Calculated properties

crystal, symmetry, system, method, remark, highest optical phonon frequency at Γ [cm⁻¹], experimental value
GeN2Na2, I4/mmm, -1.5% biaxial strain in the (100) plane, DFT-HSE06, without LO-TO splitting, 1013, -
Cr2Pt3, I4/mmm, -, DFT-r2SCAN, doubtful: it relaxed to a cell whose proportions differ from the given one's by over 8%; without LO-TO splitting, 254, -
As2H3Li3, Pm, -, DFT-r2SCAN, without LO-TO splitting, 2144, -
Cs4ClBr3, Pm-3m, on the lattice of Fr4ClBr3, DFT-PBEsol, without LO-TO splitting, 68, -
GaIn3Mg2O8, R-3m, -2.4% biaxial strain in the (11-20) plane, DFT-PBEsol, without LO-TO splitting, 635, -
PdAu2Cu9, P-3m1, -, MACE-MPA-0 (machine-learned potential), without LO-TO splitting, 213, -
AgSn2Ti6, P-62m, -, DFT-PBEsol, without LO-TO splitting, 273, -
In2SSn, I-42d, -1.5% biaxial strain in the (001) plane, DFT-r2SCAN, without LO-TO splitting, 229, -
K2HfH6, P-62m, -, DFT-r2SCAN, without LO-TO splitting, 1423, -
Ag2CuIn, Pmm2, -, DFT-PBEsol, without LO-TO splitting, 170, -
PtTe, R-3m, -0.8% biaxial strain in the (0001) plane, rVV10, without LO-TO splitting, 162, "PtTe (R-3m): highest zone-centre phonon = 185.1 cm⁻¹ (film, Raman)"
SrCa2LaNi, P4/mmm, -0.75% biaxial strain in the (100) plane, DFT-r2SCAN, without LO-TO splitting, 191, -
InGaPSb, P2221, -, PET-OMAD-S (machine-learned potential), without LO-TO splitting, 300, -
cubic CaGeO3 perovskite, Pm-3m, -, DFT (LDA), without LO-TO splitting, 727, -
PtTa7, I4/mmm, "-1.5% uniaxial strain along [100], other dimensions held", PET-MAD-S 1.6 (machine-learned potential), without LO-TO splitting, 173, -
ThTeF2, Pmmn, "-2.4% uniaxial strain along [001], other dimensions held", DFT-PBEsol, without LO-TO splitting, 391, -
C4Nb2SiTa, P3m1, at 4.5 GPa, DFT-PBEsol, without LO-TO splitting, 732, -
AgAl6CuTi4, C2/m, -, DFT-PBEsol, without LO-TO splitting, 368, -
In3N7Sc4, R3m, -, PET-OMat-S (machine-learned potential), without LO-TO splitting, 610, -
L12 Co3Ti, Pm-3m, -2.4% biaxial strain in the (110) plane, DFT-r2SCAN, doubtful; without LO-TO splitting, 327, -
O, Cmcm, -, DFT (LDA), without LO-TO splitting, 1618, -
Mo3Pt2Rh, P4/mmm, -, DFT-PBEsol, without LO-TO splitting, 239, -
orthorhombic PtSi, -, +1.5% biaxial strain in the (100) plane, DFT-HSE06, without LO-TO splitting, 410, -
F6NbZn, P312, at 15 GPa, DFT-PBEsol, without LO-TO splitting, 658, -
Ba2AsPS6, R3, on the lattice of Ca2AsPS6, rVV10, without LO-TO splitting, 602, -
CoGe4Pd, R-3m, -3% biaxial strain in the (0001) plane, DFT-r2SCAN, without LO-TO splitting, 250, -
CdOSc3, Pm-3m, -, BLYP, without LO-TO splitting, 412, -
AlTa, Cmcm, -, DFT-PBEsol, without LO-TO splitting, 404, -
CaInSY2, P4/mmm, -, DFT-PBEsol, without LO-TO splitting, 438, -
LuNbSe4, C2/c, -, DFT-PBEsol, without LO-TO splitting, 277, -
RhW, Pmma, -1.2% biaxial strain in the (010) plane, DFT-HSE06, without LO-TO splitting, 234, -
CaMgAl, P4/nmm, at 2 GPa, DFT-HSE06, without LO-TO splitting, 277, -